Within r²SCAN, the iron niobium fluoride FeNbF6 (space group No. 225) (-1% equibiaxial strain in (001)) is found to have a spin polarisation in the vicinity of the Fermi level of -100 %.
Ni2AuCu (space group C2/m) was studied in HISS, where its spin polarisation in the vicinity of the Fermi level equals -9.49 % and its maximum local spin moment equals 1.003 μ_B.
the Co-Pt-Ni-Al compound Co2PtNiAl2 (space group No. 115) was studied in HSE (remark: doubtful), where its spin polarisation in the vicinity of the Fermi level equals -17.90 % and its maximum local spin moment equals 1.832 μ_B.
the calcium copper fluoride CaCuF6 (space group No. 148) was studied in r²SCAN+D3(BJ)-ATM, where its spin polarisation in the vicinity of the Fermi level equals 100 % and its maximum local spin moment equals 0.658 μ_B.
the Li-In-Mn-Sn compound LiInMn2Sn2 (space group No. 74) was studied in HSE12s (remark: doubtful), where its spin polarisation in the vicinity of the Fermi level equals 8.22 %.
the V-Zn compound VZn3 (space group No. 194) was studied in GGA-PBEsol (remark: doubtful), where its spin polarisation in the vicinity of the Fermi level equals 25.14 %.
Within rVV10, TaMoS3Te (space group P3m1) is found to have a spin polarisation in the vicinity of the Fermi level of -15.08 %, a shear modulus (VRH average) of 20.29 GPa, a VRH Young's modulus of 52.68 GPa, a C12 of 44.50 GPa, a C13 of 13.75 GPa and a C33 of 58.89 GPa.
B19 TiAu (space group Pmma) (+1.5% biaxial strain in the (001) plane, other dimensions held) was studied in HSE, where its spin polarisation in the vicinity of the Fermi level equals -20.99 %, its maximum local spin moment equals 1.137 μ_B, its elastic strain energy equals 7.334 meV atom⁻¹ and its avg. in-plane stress (+ = tension) equals 4.330 GPa. Experimentally, unstrained TiAu (orthorhombic Pmma) has an ordered moment of 0.15 μB (for Ti, neutron diffraction).
Within r²SCAN, the Zr-Cr-Au compound ZrCrAu8 (space group No. 83) (same cell size and shape as ZrTiAu8) (remark: doubtful) is found to have a spin polarisation in the vicinity of the Fermi level of 32.20 %.
the Mn-Cu-Zn compound MnCuZn6 (space group No. 123) (+2% equibiaxial strain in (001)) was studied in r²SCAN (remark: doubtful), where its spin polarisation in the vicinity of the Fermi level equals -28.79 % and its elastic strain energy equals 3.138 meV atom⁻¹.
Within r²SCAN, the Fe-Pd-Pt compound FePdPt2 (space group No. 123) (+1.5% axial strain along [110] at fixed cross-section) (remark: doubtful) is found to have a spin polarisation in the vicinity of the Fermi level of -43.76 %.
Within r²SCAN, the vanadium magnesium selenide VMg3Se4 (space group No. 215) is found to have a spin polarisation in the vicinity of the Fermi level of 100 % and a maximum local spin moment of 2.446 μ_B.
the Ni-Cu compound Ni7Cu (space group No. 225) was studied in r²SCAN, where its spin polarisation in the vicinity of the Fermi level equals -75.83 % and its maximum local spin moment equals 0.780 μ_B.
Within GGA-PBEsol, ordered EuFe2As0.5P1.5 (space group No. 38) (same cell size and shape as Eu2Pd4AsP3) is found to have a spin polarisation in the vicinity of the Fermi level of 51.74 % and a maximum local spin moment of 6.735 μ_B.
LuCo4Au (space group F-43m) was studied in GGA-PBEsol, where its spin polarisation in the vicinity of the Fermi level equals -81.26 %, its shear modulus (VRH average) equals 72.15 GPa, its VRH Young's modulus equals 190.9 GPa, its C11 equals 267.2 GPa, its C12 equals 136.3 GPa and its C44 equals 76.99 GPa.
Within OFR2, the vanadium iron antimonide VFeSb (space group No. 194) (remark: doubtful) is found to have a spin polarisation in the vicinity of the Fermi level of 37.40 % and a maximum local spin moment of 1.060 μ_B.
Within LDA, Ba2V2Se2OF2 (space group No. 139) (remark: not the ground state) is found to have a spin polarisation in the vicinity of the Fermi level of 23.53 %.
Within GGA-PBEsol, SrGdO4 (space group Cm) (on the lattice of SrLaO4) is found to have a spin polarisation in the vicinity of the Fermi level of 99.76 % and a maximum local spin moment of 6.788 μ_B.
the calcium cobalt oxide CaCo2O6 (space group No. 162) (uniaxially strained by +1.5% along [11-20]) was studied in r²SCAN+rVV10, where its spin polarisation in the vicinity of the Fermi level equals -100 % and its maximum local spin moment equals 1.097 μ_B.
corundum-type vanadium(III) oxide (uniaxially strained by +1.6% along [0001]) was studied in r²SCAN (remark: doubtful: two programs disagree under PBEsol), where its spin polarisation in the vicinity of the Fermi level equals 100 %.
Within LDA, Re3Se4Te2 (space group No. 164) (remark: doubtful) is found to have a spin polarisation in the vicinity of the Fermi level of 37.42 % and a maximum local spin moment of 0.591 μ_B.
the Rh-Cu compound RhCu3 (space group No. 47) (same cell size and shape as AuCu3) was studied in SCAN+rVV10, where its spin polarisation in the vicinity of the Fermi level equals -36.70 % and its maximum local spin moment equals 0.621 μ_B.
Within r²SCAN, the Sc-Co compound Sc3Co (space group No. 194) (same cell size and shape as Sc3Sn) (remark: doubtful: the run may have ended in a false, metastable or unconverged electronic or spin state) is found to have a spin polarisation in the vicinity of the Fermi level of -12.31 % and a maximum local spin moment of 2.113 μ_B.
NbMoSeTe3 (space group P3m1) (+1.5% biaxial strain in the (0001) plane) was studied in rVV10, where its spin polarisation in the vicinity of the Fermi level equals -25.54 %, its maximum local spin moment equals 0.392 μ_B, its elastic strain energy equals 4.582 meV atom⁻¹ and its avg. in-plane stress (+ = tension) equals 1.834 GPa.